First-principles data

- sodium mercury indium sulfide (NaHg₂InS₄) [#8]: PET-MAD-S 1.6 (machine-learned potential) ΔEf -0.62 eV/atom
- In₂Al₄As₃P₃ [#156], (0001) plane strained biaxially by +1.5%: optPBE-vdW (remark: doubtful) me* 0.10 m₀
- bismuth antimonide (BiSb) [#160]: vdW-DF-C09 volume per atom 33.0 Å^3/atom
- NbPt₄Se₈Te₂ [#156], under 2 GPa: r²SCAN+D3(BJ) density of states N(E) averaged over approximately EF ± 0.4 eV 0.331 states/eV per atom
- BaYSe₂F [#123]: r2SCAN meta-GGA volume per atom 27.2 Å^3/atom
- CoNi2 [Cmcm]: r2SCAN meta-GGA volume per atom 10.6 Å^3/atom
- Ba2MgAg3Sn4 [P-4m2]: PET-OMat-S (machine-learned potential) volume per atom 28.0 Å^3/atom
- SnPd₂SeS₂ [#12]: DFT (PBEsol) lowest optical phonon frequency at Γ (imaginary shown as negative) 70.08 1/cm
- magnesium mercury manganese telluride (MgHgMn₂Te₄) [#160]: r2SCAN meta-GGA (remark: not the ground state) net spin moment 1.25 μB per atom
- intermetallic Ca₄Pd₃PtZn₂ [#5]: SG4 calculated Eg 0.00 eV
- intermetallic LaNi₂Ga [#194]: HSE06 hybrid DFT density of states N(E) averaged over approximately EF ± 0.2 eV 0.548 states/eV per atom
- zirconium niobium fluoride (ZrNbF₆) [#225], lattice parameters set to TiNbF₆ values: r2SCAN meta-GGA (remark: doubtful) mean nearest-neighbor separation 2.010 angstrom, mean Zr-site bond distance (CN = 6) 2.010 angstrom
- Pt₄Ni₃PdAu₄Al₄ [#107], lattice parameters set to Pt₄Ni₃PdAu₄Ga₄ values: HSE06 hybrid DFT density of states N(E) averaged over approximately EF ± 0.4 eV 0.250 states/eV per atom
- KRuBi2O6 [R3]: DFT (PBEsol) volume per atom 15.0 Å^3/atom
- C18H12N4 [P-1], at 0.5 GPa: r²SCAN+D3(BJ)-ATM volume per atom 10.2 Å^3/atom; vs expt.: C18H12N4 (P-1) at ambient pressure: volume = 11.19 Å³/atom (295 K, diffraction)
- BaAs₂Nb₂O₉ [#139]: DD-RSH-CAM photon energy at which the absorption coefficient reaches 10 μm⁻¹ 4.453 eV, power reflection coefficient at 589 nm 17.12 %, refractive index n (λ = 589 nm) 2.411, imaginary part of the refractive index at 589 nm 0.000, refractive index n (λ = 193 nm) 2.601, imaginary part of the refractive index at 193 nm 1.542